DFT-HSE06 run on As₁₆S₁₇ in P2 finished: formation energy = -0.15 eV/atom
DFT-r2SCAN run on ScZr₂N₂ in Immm finished: formation energy = -1.60 eV/atom
DFT-r2SCAN run on Na3BN2 in P21/c finished: formation energy = -0.66 eV/atom
DFT-HSE06 run on potassium diuranate (K₂U₂O₇) in P2₁/c finished: formation energy = -3.06 eV/atom; vs lab value: K2U2O7 (R-3m): formation enthalpy = -3.0627 eV/atom (298.15 K, solution calorimetry)
DFT-r2SCAN run on CaPdO2 in C2/m finished: formation energy = -1.88 eV/atom
DFT-r2SCAN run on AgCd₂AlO₄ in I4̄2m finished: formation energy = -1.63 eV/atom
DFT-r2SCAN run on HfBi in Cmcm finished: formation energy = -0.26 eV/atom
DFT-r2SCAN run on calcium metasilicate (CaSiO₃) in P2₁/c finished: formation energy = -3.25 eV/atom; vs lab value: CaSiO3 (phase not stated): formation enthalpy = -1634.9 kJ/mol (single crystal, 298 K)
DFT-HSE06 run on Cd₂Si₂As₃P in C2 finished: formation energy = -0.21 eV/atom
DFT-r2SCAN run on Li₁₂Pa₃WSe₁₆ in P1 finished: formation energy = -1.36 eV/atom
DFT-r2SCAN run on MgNb₁₅C₈ in Cm, no spin finished: formation energy = -0.50 eV/atom
DFT-r2SCAN run on Ba₇CaBi₁₆O₄₈ in P3̄1m finished: formation energy = -1.48 eV/atom
r²SCAN+U run on Cs₂₄Cr₇MoO₂₈ in P1 finished: formation energy = -1.87 eV/atom
DFT-HSE06 run on InGaSeS in P-3m1 finished: formation energy = -0.66 eV/atom
DFT-r2SCAN run on V₂Mo₂O₁₁ in Cm finished: formation energy = -2.20 eV/atom
DFT-r2SCAN run on Cs₂MgCl₄ in I4/mmm finished: formation energy = -2.27 eV/atom
r²SCAN+rVV10 run on Y₅S₇ in C2/m finished: formation energy = -2.42 eV/atom
DFT-r2SCAN run on Ba2Cu2ZrSe5 in C2/m finished: formation energy = -1.52 eV/atom
DFT-r2SCAN run on InGaAsP in R3m finished: formation energy = -0.41 eV/atom
DFT-r2SCAN run on Zr6NiTe2 in P-62m finished: formation energy = -0.66 eV/atom
DFT-r2SCAN run on Mg₂Al₇ in C2/m finished: formation energy = 0.02 eV/atom
DFT-r2SCAN run on Ti₈Si in C2/m finished: formation energy = -0.15 eV/atom
DFT-r2SCAN run on YMoN₃ in C2/c finished: formation energy = -1.12 eV/atom
r²SCAN+rVV10 run on ZrGeTe₃ in Pnma finished: formation energy = -0.62 eV/atom
r²SCAN+rVV10 run on γ-TiCu in P4/nmm finished: formation energy = -0.14 eV/atom; vs lab value: formation enthalpy = -19.2 kJ/mol (powder, high-temperature calorimetry)
r²SCANh run on Mg₃₂Si₁₅B in Im3̄m finished: formation energy = -0.17 eV/atom
DFT-r2SCAN run on Ni2CuSi4 in R-3m finished: formation energy = -0.05 eV/atom
DFT-HSE06 run on CdZn₂₆O₂₇ in F4̄3m finished: formation energy = -1.51 eV/atom
r²SCAN+rVV10 run on Mn₃Co₄Al in I4/mmm finished: formation energy = -0.24 eV/atom
DFT-r2SCAN run on Mn₁₁Si₈ in Pnma finished: formation energy = -0.34 eV/atom
DFT-r2SCAN run on GdHg in Pm3̄m finished: formation energy = -0.55 eV/atom
DFT-r2SCAN run on Sc₄SeS₄ in I4/m finished: formation energy = -2.15 eV/atom